When moissanite-6H (SiC) (biaxially strained by +1.5% in the (0001) plane) is calculated with PBE, the min. optical phonon freq. at Γ (imag. as negative) is 140.8 cm^-1, the mean electronic dielectric constant ε∞ is 7.190, the static refractive index n(0) averaged over directions is 2.681 and the extraordinary minus ordinary refractive index is 0.017. Measurements on unstrained SiC (6-layer polytype, P63mc) find a size of the birefringence of 0.043 (at 589 nm, Thibault's sodium-light value). Measurements on unstrained SiC (6H, P63mc) find an electronic permittivity of 6.52 and a refractive index of 2.53 (at 2431 nm, interference). When the indium gallium aluminum phosphide InGaAlP3 in Cm (-4.5% axial strain along [010] at fixed cross-section) is calculated with PBE, the min. optical phonon freq. at Γ (imag. as negative) is 77.21 cm^-1, the mean electronic dielectric constant ε∞ is 9.714 and the static refractive index n(0) averaged over directions is 3.117. We ran PET-MAD-S 1.6 (machine-learned potential) on the cesium tin sulfide Cs4SnS4 in P-43m and found that its min. optical phonon freq. at Γ (imag. as negative) is 42.77 cm^-1. When Ga6 N1 P5 in C222 is calculated with SevenNet-0 (machine-learned potential), the min. optical phonon freq. at Γ (imag. as negative) is 83.23 cm^-1. We ran PET-OMat-S (machine-learned potential) on Ag1 As1 Br1 Ni1 in R3m and found that its min. optical phonon freq. at Γ (imag. as negative) is 46.50 cm^-1. When KLiSe2 in P63/mmc is calculated with MACE-MPA-0+D3(BJ) (machine-learned potential), the min. optical phonon freq. at Γ (imag. as negative) is -26.61 cm^-1. We ran PBEsol on the copper tungsten oxide CuWO3 in Pm-3m and found that its min. optical phonon freq. at Γ (imag. as negative) is -78.31 cm^-1. When the barium zirconium tin oxide Ba3ZrSn2O9 in P4/mmm is calculated with PBEsol, the min. optical phonon freq. at Γ (imag. as negative) is 74.77 cm^-1. We ran PET-OMAD-S (machine-learned potential) on Ga2 In3 N1 Sb4 in R3m and found that its min. optical phonon freq. at Γ (imag. as negative) is 20.60 cm^-1. We ran PET-MAD-S 1.6 (machine-learned potential) on the lithium chloride LiCl in P6_3mc and found that its min. optical phonon freq. at Γ (imag. as negative) is 68.04 cm^-1. We ran PBEsol on the lanthanum cadmium titanium oxide La2CdTiO6 in Fm-3m and found that its min. optical phonon freq. at Γ (imag. as negative) is -284.5 cm^-1. We ran SevenNet-0 (machine-learned potential) on ordered Hf0.5Zr0.5N in P4/mmm and found that its min. optical phonon freq. at Γ (imag. as negative) is -39.77 cm^-1. When rhombohedral BaTiO3 in R3m is calculated with PBEsol, the min. optical phonon freq. at Γ (imag. as negative) is 171.2 cm^-1, the mean electronic dielectric constant ε∞ is 5.981, the static refractive index n(0) averaged over directions is 2.446 and the extraordinary minus ordinary refractive index is -0.099. When BaTiO3 (P4mm) is measured, the electronic permittivity is 5.8 (square of refractive index) and the refractive index is 2.4 (average index). When BaTiO3 (tetragonal, P4mm) is measured, the size of the birefringence is 0.055 (single crystal, at 589 nm, 298 K). We ran PET-MAD-S 1.6 (machine-learned potential) on WC-type TaAs (+3% biaxial strain parallel to (0001), zero out-of-plane strain) and found that its min. optical phonon freq. at Γ (imag. as negative) is 222.8 cm^-1. We ran MACE-MPA-0 (machine-learned potential) on the Ta-Au-Cu compound Ta2AuCu in Pmmm and found that its min. optical phonon freq. at Γ (imag. as negative) is 78.09 cm^-1. When the niobium oxide Nb2O5 in Pmmn (+2% uniaxial strain parallel to [001]) is calculated with r²SCAN+rVV10, the min. optical phonon freq. at Γ (imag. as negative) is 39.10 cm^-1. We ran PBEsol on As1 Te1 in Fm-3m (biaxially strained by -0.5% in the (001) plane) and found that its min. optical phonon freq. at Γ (imag. as negative) is 153.6 cm^-1. We ran PBE+D3(BJ) on the indium aluminum arsenide InAl2As3 in P3m1 (+2.4% uniaxial strain parallel to [0001]) and found that its min. optical phonon freq. at Γ (imag. as negative) is 45.90 cm^-1. We ran MACE-MPA-0+D3(BJ) (machine-learned potential) on As1 Ga2 N3 in Imm2 (remark: doubtful: it relaxed to a cell whose proportions differ from the given one's by over 8%) and found that its min. optical phonon freq. at Γ (imag. as negative) is -87.98 cm^-1. We ran MACE-MPA-0 (machine-learned potential) on the Be-Hf-Co compound Be2HfCo in Fm-3m and found that its min. optical phonon freq. at Γ (imag. as negative) is 131.6 cm^-1. We ran PBE on hafnon (HfSiO4) (shear strain of +1.12% between the [100] and [001] directions) and found that its min. optical phonon freq. at Γ (imag. as negative) is 144.6 cm^-1. When hexagonal-diamond Ge in P63/mmc is calculated with PET-MAD-S 1.6 (machine-learned potential), the min. optical phonon freq. at Γ (imag. as negative) is 61.00 cm^-1. When the Al-Cu compound Al2Cu in P-3m1 (+1.5% axial strain along [1-100] at fixed cross-section) is calculated with PBEsol, the min. optical phonon freq. at Γ (imag. as negative) is 157.6 cm^-1. We ran PET-OMAD-S+D3(BJ) (machine-learned potential) on the cadmium tin sulfide CdSnS2 in R3m and found that its min. optical phonon freq. at Γ (imag. as negative) is 43.91 cm^-1. We ran PET-OMat-S (machine-learned potential) on B1 N3 Sc1 Y1 in Imm2 and found that its min. optical phonon freq. at Γ (imag. as negative) is -747.8 cm^-1. When ordered Al0.5In0.5 in P4/mmm is calculated with PET-OMat-S (machine-learned potential) (remark: doubtful: it relaxed to a cell whose proportions differ from the given one's by over 8%), the min. optical phonon freq. at Γ (imag. as negative) is 82.71 cm^-1. We ran GFN1-xTB (tight binding) on Ge6 Si5 Sn1 in Pmm2 and found that its min. optical phonon freq. at Γ (imag. as negative) is 42.18 cm^-1. We ran r²SCAN on theta-TaN in P-6m2 (+3.6% uniaxial strain along [0001], other dimensions held) and found that its min. optical phonon freq. at Γ (imag. as negative) is 473.1 cm^-1. When wurtzite AlSb is calculated with PBEsol, the min. optical phonon freq. at Γ (imag. as negative) is 43.69 cm^-1. When the niobium molybdenum sulfide NbMoS4 in Cm is calculated with rVV10, the min. optical phonon freq. at Γ (imag. as negative) is 139.4 cm^-1. When the iron phosphide Fe4P in Pm-3m is calculated with PET-OMat-S (machine-learned potential), the min. optical phonon freq. at Γ (imag. as negative) is -98.49 cm^-1. When the zinc selenide ZnSe in P4/nmm (biaxially strained by +3% in the (001) plane) is calculated with PBE+D3(BJ), the min. optical phonon freq. at Γ (imag. as negative) is 72.16 cm^-1.